First-principles data

Compound  Space group  Case  Functional  Remark  Calculated energy gap [eV]  lab value
CSi9  R3m, rhombohedral  -  PBEsol  -  0.00  -
lutetium gallium aluminum sulfide (LuGa2AlS6)  R3, rhombohedral  -  PBE  -  1.11  -
Al2PSb  R3m  +3.6% shear strain between [1-100] and [11-20]  LDA  doubtful: the gap is so narrow that the bands may be crossed or inverted  0.06  -
ordered Sc0.25In0.25Al0.5N  Pm, monoclinic  under uniaxial strain of +2.4% in the [010] direction  PBE  -  2.03  -
magnesium tin oxide (MgSnO2)  P4/nmm, tetragonal  -  PBE  -  1.81  -
GeSnO3  Amm2, orthorhombic  -  GW (G0W0@PBE)  -  2.27  -
lead magnesium selenide (PbMgSe2)  P3m1, trigonal  -  HSE06@PBE  -  1.52  -
tin monoxide (SnO)  Pmn21, orthorhombic  at a pressure of 2 GPa  SCAN  -  1.52  SnO (P4/nmm) at ambient pressure: band gap 0.7 eV (indirect, approximate)
ordered In0.5Ga0.5N  P-4m2, tetragonal  under biaxial strain of -3% in the (001) plane  HSE06@PBE  -  1.20  In0.5Ga0.5N (alloy, wurtzite, P63mc): band gap 1.75 eV (film, 295 K, optical absorption)
ordered Na0.5Li0.5Sn2As2  P2/m, monoclinic  under biaxial strain of -0.8% in the (001) plane  PBE  -  0.00  -
2H-molybdenum ditelluride  P63/mmc, hexagonal  under uniaxial strain of +3.6% in the [1-100] direction  GW (G0W0@PBE)  -  0.87  unstrained MoTe2 (2H, P63/mmc): band gap 1.0 eV
antimony(III) telluride (Sb2Te3)  -  ultrathin sheet, uniaxial strain of +4% in the sheet plane, transverse to the shortest primitive vector  HSE06@PBE  -  1.10  -